{"formula": "Sr2LaAlO5", "sg": "Ima2", "xc": "HSE06", "calculated smallest direct band-gap energy Eg,dir [eV]": 5.58, "mass density [g cm⁻³]": 5.40, "energy relative to competing phases [meV/atom]": 23}
{"formula": "KSrCaNF2", "sg": "R3m", "xc": "HSE06", "calculated smallest direct band-gap energy Eg,dir [eV]": 2.84, "calculated band gap in the presence of spin-orbit coupling [eV]": 2.71}
{"formula": "CuAu-ordered InGaP₂", "xc": "HSE06", "calculated smallest direct band-gap energy Eg,dir [eV]": 1.82, "measured": "InGaP2 (alloy, F-43m): band gap = 1.9 eV (295 K)"}
{"formula": "Bi₂O(SeO₃)(SeO₄)", "sg": "P-1", "xc": "HSE06+D3", "calculated smallest direct band-gap energy Eg,dir [eV]": 4.37, "calculated band gap in the presence of spin-orbit coupling [eV]": 3.65, "mass density [g cm⁻³]": 6.76, "energy relative to competing phases [meV/atom]": 34}
{"formula": "Cd₂Cr₃IrS₈", "sg": "P4₃32", "xc": "HSE06", "calculated smallest direct band-gap energy Eg,dir [eV]": 2.31}
{"formula": "Sn5B2O13", "sg": "P2", "xc": "HSE06", "calculated smallest direct band-gap energy Eg,dir [eV]": 3.14, "calculated band gap in the presence of spin-orbit coupling [eV]": 3.15}
{"formula": "GeO₂", "sg": "Pbcn", "xc": "HSE06", "calculated smallest direct band-gap energy Eg,dir [eV]": 4.07, "calculated band gap in the presence of spin-orbit coupling [eV]": 4.07, "mass density [g cm⁻³]": 6.29, "energy relative to competing phases [meV/atom]": 20, "measured": "GeO2 (rutile, P42/mnm): band gap = 4.68 eV (10 K, optical absorption), band gap = 4.6 eV (single crystal, spectroscopic ellipsometry); GeO2 (tetragonal, P42/mnm): density = 6.24 g/cm³"}
{"formula": "CdAs₂", "sg": "I4₁22", "xc": "HSE06", "calculated smallest direct band-gap energy Eg,dir [eV]": 1.49, "calculated band gap in the presence of spin-orbit coupling [eV]": 0.91, "measured": "band gap = 1.0 eV (298 K)"}